Simulation summary

CdZn9 in P-6m2 by r2SCAN → bulk modulus K 74 GPa
B-type AlP3O9 in P21/c by r2SCAN → high-frequency dielectric constant ε_∞ (r2SCAN) 2.22
orthorhombic Pr2Fe3Co6Si9 in Cmmm, #65 by r2SCAN (remark: 4f moments left out; the magnetic order is undecided) → total magnetic moment per atom 0.43 μ_B/atom
trigonal CeSnCl6 in P-31c, #163 by HSE06 → computed minimum direct band gap 1.32 eV
tetragonal CsKS in P4/nmm, #129 by HSEsol → average volume per atom 34.6 A^3/atom
2H-NbS2 by a test of r2SCAN+rVV10's magnetic order (no splitting calculated) → average altermagnetic spin splitting (HSE06) 0.000 eV
tetragonal RbAlGe3O8 in P42/m, #84 by r2SCAN+rVV10 → computed band gap 4.11 eV
Ca3Al2As4 in C2/c by HSE06 → computed minimum direct band gap 1.73 eV
hexagonal KCrO2 in P63/mmc, #194 by r2SCAN+rVV10 → total magnetic moment per atom 0.00 μ_B/atom
triclinic Sr4ZnTiOs2O12 in P-1, #2 by r2SCAN → computed band gap 0.57 eV
cubic MgZn3Te4 in P-43m, #215 by DD-r2SCANH with spin-orbit coupling → computed band gap 2.43 eV [lab value: MgZn3Te4 (alloy, F-43m): band gap = 2.4 eV (UV-vis-NIR transmittance)]
CsNi2F6 in Fd-3m by r2SCAN+U → average volume per atom 14.6 A^3/atom
tetragonal CsCoFeO4 in I-4, #82 by r2SCAN+rVV10 → average volume per atom 19.7 A^3/atom
tetragonal Pb2W5O15 in P4/mbm, #127 by r2SCAN → computed band gap 0.00 eV
monoclinic NaLiTiO3 in C2/c, #15 by r2SCAN → formation energy -2.72 eV atom⁻¹
cementite-type Cr3C by r2SCAN → average volume per atom 9.7 A^3/atom
orthorhombic Li2Be2GeO5 in Pna21, #33 by r2SCANh → computed band gap 6.30 eV
B32 NaTl by PBEsol → calculated density 7.21 g cm⁻³, Fermi-level density of states 0.33 per eV per atom
orthorhombic ZnS in Pmn21, #31 by r2SCAN → total magnetic moment per atom 0.00 μ_B/atom
rhombohedral KCoAsO4 in R-3, #148 by r2SCAN → calculated density 3.77 g cm⁻³, energy above the convex hull of competing phases -9 meV/atom, E_coh per atom 4.41 eV atom⁻¹
rhombohedral KAsF6 in R-3, #148, compare: mixture by PBE → DFT-PBE energy gap E_g 5.03 eV
cubic Rb2LiDyBr6 in Fm-3m, #225 by PBE → formation energy -1.80 eV atom⁻¹
monoclinic CuMoSe2 in Cm, #8 by r2SCAN → computed minimum direct band gap 0.48 eV
trigonal Ni2Sc9Te8 in P-3m1, #164 by r2SCAN → total magnetic moment per atom 0.02 μ_B/atom